First-principles data

When ZrTa3B4 in Pmm2 is calculated with r2SCAN, the formation energy is -0.8 eV per atom.

When pyrochlore yttrium dititanate in Fd-3m is calculated with r2SCAN+rVV10, the bulk modulus is 207 GPa. As measured, it has a bulk modulus of 204 GPa (high-pressure X-ray diffraction).

When CsAs$_{2}$Te$_{4}$ in P-1 is calculated with r2SCAN+rVV10, the formation energy is -0.3 eV per atom.

We ran DD-r2SCANH with spin-orbit coupling on MgZnTi$_{2}$O$_{6}$ (magnesium zinc titanium oxide) in R3 and found that its excess of the least direct gap over the band gap by DD-r2SCANH is 0.06 eV.

We ran r2SCAN+U on RaMn$_{2}$O$_{9}$As$_{2}$ in C2 (remark: the magnetic order is undecided) and found that its largest atomic moment is 3.23 μB, its magnetisation is 0.45 T and its lead of parallel spins over the best other order is 0.0 meV per magnetic atom.

When scandium selenite in P6$_{3}$/m is calculated with r2SCAN+rVV10, the bulk modulus is 26 GPa.

When Ba$_{4}$Nb$_{25}$O$_{40}$ (barium niobium oxide) in P2/m is calculated with Meep, on r2SCAN, the wire-grid extinction ratio at 365 nm is 11.9 dB and the wire-grid transmittance at 365 nm is 70 %.

When Bi$_{4}$O$_{7}$ (bismuth oxide) in P-1 is calculated with r2SCAN, the density is 9.15 g/cm³, the energy above competing phases is -13 meV/atom and the cohesive energy is 3.83 eV/atom.

We ran r2SCAN on ScNb2B6 in P6/mmm and found that its formation energy is -0.9 eV per atom.

We ran r2SCAN on the (111) facet of Mn-Ir compound Mn$_{2}$Ir in Cmmm and found that its work function is 4.2 eV.

We ran r2SCAN on Th6Mn23-type Fe$_{23}$Y$_{6}$ and found that its density is 6.82 g/cm³, its energy above competing phases is -16 meV/atom, its cohesive energy is 4.57 eV/atom and its states at Fermi level is 0.37 per eV per atom.

We ran r2SCAN on Pd$_{6}$Au$_{5}$Ge (palladium gold germanide) in Immm and found that its shear modulus is 39 GPa and its Young's modulus is 109 GPa.

When TaNb$_{2}$C$_{2}$ (tantalum niobium carbide) in R-3m is calculated with r2SCAN, the computed band gap is 0.0 eV.

We ran HSE06+D3 on Ca$_{2}$In$_{2}$S$_{5}$ (calcium indium sulfide) in P-3m1 (temperature: 300) and found that its lattice thermal conductivity along c at 300 K by the Boltzmann equation in HSE06 is 2.18 W/(m K).

When Ga$_{2}$AlN$_{3}$ (gallium aluminum nitride) in Imm2 is calculated with ensemble Monte Carlo (on r2SCAN's valleys corrected by HSE06), the fall of the electrons' velocity between the field of its maximum and twice that field is 20 %, the maximum drift velocity of electrons is 2.69 10⁷ cm/s, the field at which electrons reach 90% of their maximum velocity is 140 kV/cm, the electron mobility along the field by Monte Carlo is 1500 cm²/(V s), the mean energy of electrons at 300 kV/cm is 0.637 eV and the mean velocity of electrons over their first 50 nm at 300 kV/cm is 3.13 10⁷ cm/s.

We ran r2SCAN+D4 on Th$_{2}$SeI$_{2}$ in R-3m and found that its density is 7.74 g/cm³, its energy above competing phases is 8 meV/atom and its states at Fermi level is 0.44 per eV per atom.

We ran r2SCAN on defect chalcopyrite zinc thiogallate and found that its volume is 21 Å³ per atom.

When Mg$_{2}$ZnO$_{3}$ (magnesium zinc oxide) in P-3m1 is calculated with a photodiode's simulation (drift-diffusion, with HSE06's gap and AMSET on r2SCAN's bands), the photodiode bandwidth is 16.28 GHz, the bandwidth-efficiency product is 16.28 GHz, the saturation current density is 2748.2 A/cm² and the quantum efficiency at 193 nm is 100 %.

When Er2NCl2 in P-3m1 is calculated with rev-vdW-DF2, the volume is 20 Å³ per atom.

When Mg$_{2}$CoCr$_{3}$S$_{8}$ (magnesium cobalt chromium sulfide) in R-3m is calculated with r2SCAN, the bulk modulus is 91 GPa.

When B1 scandium mononitride is calculated with r2SCAN, Reuss's bound at 300 K, the Reuss bulk modulus at 300 K by r2SCAN is 205.2 GPa. Experiment gives it a bulk modulus of 221 GPa (powder, synchrotron XRD in a diamond anvil cell to 53.9 GPa).

When Sb$_{2}$Se$_{2}$S in R-3m is calculated with r2SCAN, the formation energy is -0.3 eV per atom.

When the (001) facet of Ta$_{2}$Mo$_{2}$C$_{3}$ (tantalum molybdenum carbide) in C2/m is calculated with r2SCAN, the surface energy is 2.4 J/m².

We ran HSE06 on cordierite (Al$_{4}$Mg$_{2}$Si$_{5}$O$_{18}$) and found that its computed least direct gap is 6.72 eV.

When AlGeO3 in P-31m is calculated with PBEsol, with HSE06's band energies, the acoustic phonons' share of the electrons' resistance, to the nearest 5% is 10 %, the momentum relaxation time of electrons is 40 fs, the electron mobility from full matrix elements, along the best axis is 170 cm²/(V s), the size of the Seebeck coefficient with 10¹⁸ electrons per cm³, by that model is 340 μV/K, the electrons' density-of-states mass on HSE06's bands is 0.43 mₑ and the electron mobility in the basal plane, where the crystal is tetragonal, trigonal or hexagonal is 170 cm²/(V s).

We ran r2SCAN with the gap of HSE06, with independent particles on Tl2TiS4 in Pbca and found that its film's extinction coefficient k at 193 nm is 1.86 and its film's refractive index n at 193 nm is 2.03.

When In2(CN2)3 in R-3c is calculated with r2SCAN, the lattice thermal conductivity in its best direction at 300 K by the Boltzmann equation in r2SCAN is 6.62 W/(m K).

We ran perturbation theory (r2SCAN) on Cu2BeSiTe4 in I-4 (temperature: 600, bands: hse06, carriers: holes, doping: 19) and found that its electronic permittivity, as AMSET was given it is 10.5.

When Ba$_{2}$Mg$_{3}$F$_{10}$ (barium magnesium fluoride) in C2/m is calculated with r2SCAN, the volume is 13 Å³ per atom.

We ran r2SCAN+rVV10 on antiperovskite InLa$_{3}$N in Pm-3m and found that its volume is 27 Å³ per atom. In the lab, it shows a volume of 26.96 Å³/atom (diffraction).

When Y$_{4}$AsS$_{2}$ in Cmcm is calculated with Meep, on r2SCAN, the wire-grid extinction ratio at 365 nm is 15.2 dB and the wire-grid transmittance at 365 nm is 66 %.

When Ta$_{5}$Ga$_{2}$As (tantalum gallium arsenide) in I4/mcm is calculated with r2SCAN+rVV10, the formation energy is -0.4 eV per atom.